Computed values

| Formula | Symmetry | Method | Volume [Å³/atom] | measured |
|---|---|---|---|---|
| hexagonal yttrium manganite | P6₃cm | HSE06 | 12 | volume = 12.37 Å³/atom (180 K, diffraction) |